When rhombohedral Mg2BiN in R-3m is calculated with r2SCAN+SOC, the computed bandgap is 0.0 eV.
When trigonal KLi2LaP2 in P-3m1 is calculated with HSE06, the volumetric mass density is 3.047 g/cm^3, the average nearest-neighbor distance is 2.742 Å, the a-axis length is 4.329 Å, the unit-cell parameter c is 8.521 Å and the average distance from the K site to its 12 nearest neighbors is 3.422 Å.
When tetragonal LaTi2Zn4 in I4/mmm is calculated with PBEsol, the intrinsic resistivity at 300 K is 25 μΩ cm.
We ran PBEsol on rhombohedral CaLaNS in R3m (remark: without LO-TO splitting) and found that its highest-frequency Γ mode without LO–TO splitting is 392 cm⁻¹.
We ran PET-MAD-S 1.6+D3(BJ) (machine-learned potential) on α-LiIO3 (P = 10 GPa) and found that its directionally averaged lattice thermal conductivity κ_L at 300 K is 6.834 W m-1 K-1, its lattice thermal conductivity perpendicular to the c axis at 300 K is 6.393 W m-1 K-1, its phonon thermal conductivity along the c-axis at 300 K is 7.718 W m-1 K-1 and its direction-averaged lattice contribution to the thermal conductivity at 300 K with every element isotopically pure is 6.852 W m-1 K-1. Experiment gives LiIO3 (P63) at ambient pressure a thermal conductivity of 1.27 W/(m K) (in the basal plane, 300 K). Experiment gives LiIO3 (α, P63) at ambient pressure a thermal conductivity of 1.27 W/(m K) (single crystal, in the basal plane) and a thermal conductivity of 0.65 W/(m K) (single crystal, along c).
We ran PBEsol on cubic Ba2InTaO6 in Fm-3m and found that its volumetric mass density is 7.808 g/cm^3, its average nearest-neighbor distance is 2.191 Å, its a-axis length is 8.276 Å and its average distance from the In site to its 6 nearest neighbors is 2.152 Å. Measurements on it find a = 8.281 Å.
When trigonal AsSeCl in P3m1 is calculated with rev-vdW-DF2, the volume is 24 Å^3/atom.
We ran r2SCAN on tetragonal V3Ta2TiC6 in P4mm and found that its electronic density of states near the Fermi level (within about 0.4 eV) is 0.464 states/eV per atom.
We ran r2SCAN on rhombohedral ordered In0.2Ga0.8P in R3m and found that its computed bandgap is 1.5 eV.
We ran HSE06 on monoclinic Mg6Hf2ZrIn3 in C2/m and found that its formation energy from the elements is -0.2 eV/atom.
We ran r2SCAN+rVV10 on tetragonal MgCoGe in P4/nmm ((001)-plane biaxial strain: -0.75%) and found that its volume is 15 Å^3/atom.
When hexagonal TaZr2 in P6/mmm is calculated with HSE06, the volume is 21 Å^3/atom.
When monoclinic K2CaI3Br in Cm is calculated with PBEsol, the volume is 38 Å^3/atom.
When 3R-MoS2 in R3m (at 4 GPa) is calculated with PBEsol+DMFT, the maximum PM-phase persistent d-shell moment is 0.054 μB and the largest instantaneous d-shell moment m_inst is 1.723 μB.
We ran rev-vdW-DF2 on rhombohedral Sb4Se3 in R-3m (+2% strain along the [1-100] axis, no transverse cell relaxation) (remark: without LO-TO splitting) and found that its highest-frequency Γ mode without LO–TO splitting is 182 cm⁻¹.
When orthorhombic Mg3MoP4 in Pmn2_1 (+1% uniaxial deformation along [100]) is calculated with HSE06, the maximum distance from Mg to its first-shell neighbors is 2.595 Å and the average Poisson strain is -0.400 %.
When trigonal In2AlP2Sb in P3m1 is calculated with B1WC, the computed bandgap is 1.0 eV.
We ran PET-OMat-S (machine-learned potential) on Ag4Cd2InGa in Cmmm and found that its formation energy from the elements is 0.0 eV/atom.
When cubic KLaSi2O6 in Fm-3m is calculated with PBEsol, the lowest optical phonon frequency at Γ (imaginary shown as negative) is 188.4 cm⁻¹, the ⟨ε_∞⟩ is 4.346, the directionally averaged lattice thermal conductivity κ_L at 300 K is 11.56 W m-1 K-1, the direction-averaged lattice contribution to the thermal conductivity at 300 K with every element isotopically pure is 11.62 W m-1 K-1, the polarization-averaged long-wavelength refractive index is 2.085 and the Δn (n_e − n_o) is 0.000.
When orthorhombic Ca2GaSn in Amm2 is calculated with PBEsol, the volume is 28 Å^3/atom.
We ran PBEsol on ZrTi in P-6m2 (3 + 3 superlattice) and found that its electronic density of states near the Fermi level (within about 0.4 eV) is 1.312 states/eV per atom, its Drude plasma energy ħω_p averaged over directions is 3.142 eV, its intraband plasma frequency ω_p (E ∥ ab) is 3.463 eV, its bare c-axis plasma frequency ω_p,c is 2.370 eV, its ⟨ρλ⟩ (orientational average) is 17.33 10⁻¹⁶ Ω m² and its bulk resistivity × MFP, basal plane is 14.86 10⁻¹⁶ Ω m².
When trigonal KCdTlCl6 in P312 is calculated with LDA (remark: doubtful: it relaxed to a cell whose proportions differ from the given one's by over 8%), the bulk modulus B_0 is 22 GPa.
When tetragonal Ge13C in I-4m2 ((001)-plane biaxial strain: +1%) is calculated with GFN1-xTB (tight binding), the electronic density of states near the Fermi level (within about 0.4 eV) is 0.098 states/eV per atom, the ΔE vs. the undeformed cell is 1.632 meV per atom and the half-trace of the in-plane stress tensor (compression negative) is 1.136 GPa.
We ran PBEsol on monoclinic Ga3BNP3 in Cm (constrained to the Ga3BNAs3 lattice) and found that its lowest optical phonon frequency at Γ (imaginary shown as negative) is 85.28 cm⁻¹.